Simulation summary

| Compound | Symmetry | System | Method | Remark | Result | measured |
|---|---|---|---|---|---|---|
| demicheleite-(Br) (bismuth sulfobromide) | - | - | r²SCAN+D3(BJ) | - | computed smallest valence-to-conduction band gap at the same k-point 2.373 eV | BiSBr (Pnma): smallest direct gap 2.25 eV (nanostructure, optical absorption) |
| ditantalum silicide | I4/mcm | - | PBEsol | - | unit cell dimension a 6.144 Å; c-axis lattice parameter 5.045 Å; theoretical density 13.60 g/cm3; mean nearest-neighbour (NN) spacing 2.590 Å | a = 6.157 Å (tetragonal), density 13.54 g/cm³ (X-ray) |
| RbAgCl2 | P-3m1 | - | SevenNet-l3i5 (machine-learned potential) | - | enthalpy of formation -1.17 eV/atom | - |
| TaNbN2 | C2/m | (001) biaxial strain, ε = +3% | PBEsol | - | d_max from N to its first coordination shell 2.269 Å; (001) out-of-plane strain -1.848 % | - |
| ReMoO6 | P4212 | - | r²SCAN+rVV10 | - | enthalpy of formation -1.90 eV/atom | - |
| diamond cubic silicon | - | - | PBEsol | - | bulk modulus B0 94 GPa | bulk modulus 102 GPa (diamond structure, single crystal) |
| cubic barium titanate | - | starting from the Pm-3m structure | PBE0 | - | computed smallest valence-to-conduction band gap at the same k-point 3.964 eV | band gap 3.41 eV (thermal gap from high-temperature equilibrium conductivity (above 600 C), conductivity minimum vs PO2) |
| VNBr | P-3m1 | cell parameters taken from TaNBr | PBE+D3(BJ) | - | density of electronic states g(E) within roughly 0.4 eV on either side of the Fermi level 0.714 states/eV per atom; spin polarization P close to the Fermi level 51.46 %; maximum site-projected spin moment 1.052 μB | - |
| MgZnSe2 | Cm | - | mBJ | - | mh* (harmonic average over directions) 0.604 m₀ | - |
| SnSi3 | P-4m2 | +1.5% biaxial strain in the (001) plane | LDA | without LO-TO splitting | highest Γ-point phonon frequency 447 1/cm | - |
| ZrAl | P4/mmm | -0.8% uniaxial strain along [001] | MACE-MPA-0 (machine-learned potential) | - | E(ε) − E(0) 0.526 meV atom⁻¹; stress along the uniaxial loading direction (positive for tension) -1.105 GPa | - |
| BST50 | P4/mmm | (100) biaxial strain, ε = -0.75% | PET-OMat-S (machine-learned potential) | - | E(ε) − E(0) 1.447 meV atom⁻¹; mean in-plane normal stress in the tension-positive convention -2.474 GPa | - |
| Hg2AsBr | R3m | - | SevenNet-0 (machine-learned potential) | - | bulk modulus B0 24 GPa | - |
| Pb4HgSnS6 | P-3m1 | - | r²SCAN+rVV10 | - | mh* (harmonic average over directions) 0.284 m₀ | - |
| InPtAgGa | F-43m | - | rev-vdW-DF2 | - | mean Fermi velocity ⟨vF⟩ 8.869 10⁵ m/s | - |
| HfZrS4 | P-4m2 | - | PBE | - | volume 20.6 A^3/atom | - |